Simulation summary

With BEEF-vdW, we obtain for Hg4Mg3Se2Te5 (R3m) (+1.6% [0001] uniaxial strain, lateral dimensions fixed) a strain energy of 1.517 meV atom⁻¹ and a longitudinal stress in uniaxial tension (+) or compression (−) of 0.882 GPa.
Calculations on In2Pd (Fm-3m) with DFT-r2SCAN yield a cell length a of 6.394 Å, a density ρ of 8.538 g/cm^3 and a ⟨dNN⟩ of 2.769 Å.
With DFT-HSE06, we obtain for W2Ta3 (C2/m) a DOS within ~0.2 eV of EF of 0.703 states/eV per atom.
With DFT-PBEsol, we obtain for Ga2SnGeP4 (Fmm2) a DOS within ~0.2 eV of EF of 0.250 states/eV per atom.
With MS2, we obtain for Föppl-structure dilithium peroxide (starting from the P63/mmc structure) a mean atomic volume of 8.2 Å3/atom. In the lab, it shows a volume of 8.37 Å³/atom (diffraction).
Calculations on ZnPbTe2 (R3m) (-2% biaxial strain parallel to (0001)) with rVV10 yield a mean atomic volume of 35.0 Å3/atom.
With DFT-r2SCAN, we obtain for CuSr2O2I (R-3m) (-0.8% biaxial strain parallel to (0001)) a strain energy of 1.137 meV atom⁻¹ and an average in-plane stress (σxx + σyy)/2 (tensile > 0) of -0.836 GPa.
With SevenNet-l3i5 (machine-learned potential), we obtain for Cu2C2N2SeS (P3m1) a formation energy from the elements of 0.15 eV atom⁻¹.